{"formula": "AlCV2 MAX phase", "xc": "r2SCAN+D3(BJ)-ATM", "mean atomic volume [Å³/atom]": 11.7}
{"formula": "gamma-NOTa", "case": "-4.5% uniaxial strain along [001]", "observed": "unstrained NOTa (C2/m): volume 13.51 Å³/atom (diffraction)", "xc": "r2SCAN+D3(BJ)", "mean atomic volume [Å³/atom]": 13.1}
{"formula": "Al2MgO4 spinel", "sg": "Fd-3m, #227", "observed": "volume 9.42 Å³/atom (diffraction)", "xc": "r2SCAN+D3(BJ)", "mean atomic volume [Å³/atom]": 9.3}
{"formula": "Au2I6Ra", "sg": "I4/mmm, #139", "xc": "DFT-PBEsol", "mean atomic volume [Å³/atom]": 36.5}
{"formula": "NbTe4", "sg": "P4/mcc, #124", "observed": "volume 28.88 Å³/atom (diffraction)", "xc": "DFT (LDA)", "mean atomic volume [Å³/atom]": 27.6}
{"formula": "Al3CuLa3Si2", "sg": "P-62m, #189", "xc": "DFT (LDA)", "mean atomic volume [Å³/atom]": 20.8}
{"formula": "BLuRu3", "sg": "Pm-3m, #221", "xc": "mBEEF", "mean atomic volume [Å³/atom]": 14.1}
{"formula": "SnGeO2", "sg": "Pc", "xc": "BEEF-vdW", "mean atomic volume [Å³/atom]": 20.6}
{"formula": "In2Al4N3P3", "sg": "Cm", "xc": "DFT-r2SCAN", "mean atomic volume [Å³/atom]": 16.5}
{"formula": "Ag3LiSe4Zr", "sg": "P-43m, #215", "xc": "SevenNet-l3i5+D3(BJ) (machine-learned potential)", "mean atomic volume [Å³/atom]": 25.1}
{"formula": "MgSc3O", "sg": "Pm-3m", "xc": "DFT-HSE06", "mean atomic volume [Å³/atom]": 17.9}
{"formula": "LiAg2In3O6", "sg": "C2/m", "xc": "DFT-r2SCAN", "mean atomic volume [Å³/atom]": 14.4}
{"formula": "AsCaClMg3Se2", "sg": "Immm, #71", "xc": "PBE0", "mean atomic volume [Å³/atom]": 22.3}
{"formula": "GeI2Sr4Te", "sg": "P2/m, #10", "case": "+1.5% uniaxial strain along [100]", "xc": "DFT-PBEsol", "mean atomic volume [Å³/atom]": 37.3}
{"formula": "CaO6Sb2Ti", "sg": "R3, #146", "xc": "TM", "mean atomic volume [Å³/atom]": 14.5}
{"formula": "In3BiSb4O12", "sg": "P1", "xc": "DFT-PBEsol", "mean atomic volume [Å³/atom]": 18.0}
{"formula": "CMo3N3Ta", "sg": "P3m1, #156", "xc": "DFT-HSE06", "mean atomic volume [Å³/atom]": 12.1}
{"formula": "BCuO2", "sg": "I-42d, #122", "xc": "HISS", "mean atomic volume [Å³/atom]": 8.0}
{"formula": "LuMo5", "sg": "P4/mmm, #123", "case": "-0.5% uniaxial strain along [100]", "xc": "DFT-r2SCAN", "mean atomic volume [Å³/atom]": 16.9}
{"formula": "As2BaNiV", "sg": "I-4m2, #119", "xc": "SevenNet-0 (machine-learned potential)", "mean atomic volume [Å³/atom]": 21.4}
{"formula": "BLi", "sg": "P6_3/mmc, #194", "xc": "DFT-PBEsol", "mean atomic volume [Å³/atom]": 10.6}
{"formula": "Ag2In2TiZr", "sg": "P-4m2, #115", "xc": "DFT-PBEsol", "mean atomic volume [Å³/atom]": 21.2}
{"formula": "CsK2ScP2O8", "sg": "P-3m1", "case": "-1.2% uniaxial strain along [11-20]", "observed": "unstrained CsK2ScP2O8 (P-3m1): volume 14.72 Å³/atom (293 K, diffraction)", "xc": "DFT-r2SCAN", "mean atomic volume [Å³/atom]": 14.7}
{"formula": "AgBa2CuSb2", "sg": "P-6m2, #187", "xc": "DFT-r2SCAN", "mean atomic volume [Å³/atom]": 30.7}